| formula | space group | measured | theory | slope of ln(magnetic moment) vs. ln(volume) | K [GPa] |
|---|---|---|---|---|---|
| α-CeAl3 | P63/mmc | bulk modulus = 53.6 GPa (295 K, powder X-ray diffraction under pressure) | DFT-r2SCAN | 1.36 | 58.4 |